{"compound": "As4SeS", "space_group": "P3m1", "method": "PET-OMAD-S (machine-learned potential)", "remark": "doubtful: it includes the strain energy of another functional's geometry", "formation enthalpy [eV/atom]": 0.0}
{"compound": "tin(IV) oxide", "space_group": "P-3m1", "method": "LDA", "average volume per atom [Å³/atom]": 13, "experiment": "SnO2 (P42/mnm): volume 11.92 Å³/atom (diffraction)"}
{"compound": "scandium orthoaluminate perovskite", "space_group": "Pnma", "method": "PBEsol", "longest O bond length in the first coordination shell [Å]": 2.311}
{"compound": "potassium lanthanum tin oxide KLaSn2O6", "space_group": "P4/mmm", "system": "(110)-plane biaxial strain: +2%", "method": "GW (G0W0 from PBE)", "computed band gap E_g [eV]": 1.9}
{"compound": "MgCdZn2Te4", "space_group": "Pm", "method": "PBE", "hole eff. mass (directional harmonic avg.) [m_e]": 0.253}
{"compound": "SnMgO2", "system": "sheet", "method": "PBEsol", "VBM depth below vacuum [eV]": 5.2}
{"compound": "CdSeMoO6", "system": "sheet, under an in-plane biaxial strain of +3%", "method": "r2SCAN", "⟨d_NN⟩ [Å]": 1.808, "thickness t measured between outermost atomic centres [Å]": 7.654, "shortest Cd–X distance (X in the first shell) [Å]": 2.245, "longest Cd bond length in the first coordination shell [Å]": 2.245}
{"compound": "barium iron vanadium oxide Ba2FeVO6", "space_group": "Pmm2", "method": "PBEsol", "lattice parameter a [Å]": 3.847, "unit-cell parameter b [Å]": 8.044, "lattice constant c [Å]": 3.958, "ρ_calc [g/cc]": 6.474, "⟨d_NN⟩ [Å]": 2.031}
{"compound": "VTaO4", "space_group": "Cmc21", "method": "BLYP", "remark": "doubtful", "hole eff. mass (directional harmonic avg.) [m_e]": 5.990}
{"compound": "RuAl2 intermetallic", "space_group": "I4/mmm", "system": "at 10 GPa", "method": "TPSS", "minimum optical phonon frequency ω_min at the Γ point (imaginary modes negative) [1/cm]": 285.6}
{"compound": "rutile vanadium(IV) oxide", "space_group": "P42/mnm", "system": "(001)-plane biaxial strain: -2.4%", "method": "PBE", "lattice strain Δd/d_0 of the (001) planes [%]": 1.804}
{"compound": "cobalt palladium silicide CoPdSi2", "space_group": "P21", "system": "cell parameters taken from CoNiSi2", "method": "LDA", "density of electronic states g(E) within roughly 0.2 eV on either side of the Fermi level [states/eV per atom]": 0.349}
{"compound": "W6PtCu intermetallic", "space_group": "Pm-3", "method": "PET-OMat-S (machine-learned potential)", "formation enthalpy [eV/atom]": 0.1}
{"compound": "alpha-NiS", "space_group": "P63/mmc", "method": "r2SCAN", "density of electronic states g(E) within roughly 0.2 eV on either side of the Fermi level [states/eV per atom]": 0.657, "average electron speed at the Fermi level [10⁵ m/s]": 3.317}
{"compound": "h-BN", "space_group": "P63/mmc", "method": "GW (G0W0 from PBE)", "computed band gap E_g [eV]": 5.1, "experiment": "band gap 6.4 eV (hexagonal, approximate)"}
{"compound": "HfTa3C2N2", "space_group": "P3m1", "method": "SCAN", "remark": "doubtful: it includes the strain energy of another functional's geometry", "formation enthalpy [eV/atom]": -0.7}
{"compound": "tin germanide SnGe7", "space_group": "Amm2", "system": "uniaxial [100] strain of -1%", "method": "PBEsol", "lattice parameter a [Å]": 4.058, "unit-cell parameter b [Å]": 8.207, "lattice constant c [Å]": 11.65, "ρ_calc [g/cc]": 5.367, "⟨d_NN⟩ [Å]": 2.481, "shortest Sn–X distance (X in the first shell) [Å]": 2.571}
{"compound": "hafnium tungsten titanium oxide HfWTi2O8", "space_group": "C222", "method": "PBEsol", "density of electronic states g(E) within roughly 0.4 eV on either side of the Fermi level [states/eV per atom]": 0.490, "spin polarisation near the Fermi level [%]": 50.02, "highest spin moment of any atom [μB]": 0.524}
{"compound": "CdZnS2", "space_group": "P3m1", "system": "+2% biaxial strain in the (0001) plane", "method": "HSE06", "computed band gap E_g [eV]": 2.5}
{"compound": "platinum", "method": "vdW-DF-cx", "density of electronic states g(E) within roughly 0.2 eV on either side of the Fermi level [states/eV per atom]": 1.828, "average electron speed at the Fermi level [10⁵ m/s]": 4.261, "polycrystalline shear modulus in the Voigt-Reuss-Hill approximation [GPa]": 56.00, "VRH Young's modulus [GPa]": 157.4, "C11 [GPa]": 323.0, "C12 [GPa]": 255.2, "experiment": "shear modulus 61 GPa (fcc), Young's modulus 168 GPa (fcc), C11 347 GPa (fcc), C12 251 GPa (fcc)"}
{"compound": "gallium indium yttrium nitride GaInY2N4", "space_group": "P2/m", "method": "PBEsol", "electron band mass [m_e]": 0.20}
{"compound": "molybdenum(IV) telluride", "system": "sheet, ΔL/L_0 = +1.5% along the in-plane direction orthogonal to a shortest lattice vector, other dimensions clamped", "method": "PBE", "computed band gap E_g [eV]": 0.0}
{"compound": "calcium zirconium trioxide", "space_group": "I4/mcm", "method": "MACE-MPA-0+D3(BJ) (machine-learned potential)", "minimum optical phonon frequency ω_min at the Γ point (imaginary modes negative) [1/cm]": -175.3}
{"compound": "silver aluminum gallium telluride Ag2AlGaTe4", "space_group": "I-4", "method": "MS2", "electron band mass [m_e]": 0.10}
{"compound": "Fe2CoNi", "space_group": "P2/m", "method": "PBEsol", "remark": "doubtful", "density of electronic states g(E) within roughly 0.2 eV on either side of the Fermi level [states/eV per atom]": 1.025, "spin polarisation near the Fermi level [%]": -33.65}
{"compound": "Ga2PAs", "space_group": "P3m1", "method": "PBE", "computed band gap E_g [eV]": 0.9, "experiment": "GaP0.5As0.5 (alloy, F-43m): band gap 2.05 eV"}
{"compound": "Al5PAs3Sb", "space_group": "R3m", "method": "PBEsol", "hole eff. mass (directional harmonic avg.) [m_e]": 0.276, "polycrystalline shear modulus in the Voigt-Reuss-Hill approximation [GPa]": 37.73, "VRH Young's modulus [GPa]": 95.86, "C11 [GPa]": 126.5, "C12 [GPa]": 43.85}
{"compound": "SnSi7C8", "space_group": "R3m", "system": "-1.5% strain along [0001], no Poisson relaxation", "method": "PBE", "computed direct gap E_g,dir [eV]": 1.880}
{"compound": "lanthanum gallium oxide", "space_group": "Pm-3m", "system": "at 4 GPa", "method": "GW (G0W0 from PBE)", "computed direct gap E_g,dir [eV]": 4.804, "experiment": "LaGaO3 (orthorhombic perovskite, Pnma) at ambient pressure: band gap 4.4 eV"}
{"compound": "InB3N4", "space_group": "Imm2", "method": "LDA", "remark": "doubtful: it includes the strain energy of another functional's geometry", "formation enthalpy [eV/atom]": -0.3}
{"compound": "hafnium zirconate", "space_group": "P-4m2", "system": "uniaxial [110] strain of -0.8%", "method": "GW (G0W0 from PBE)", "computed direct gap E_g,dir [eV]": 5.971}
{"compound": "tin platinum sulfide SnPtS4", "space_group": "C2/m", "system": "(001)-plane biaxial strain: -1.5%", "method": "optB88-vdW", "computed direct gap E_g,dir [eV]": 1.332}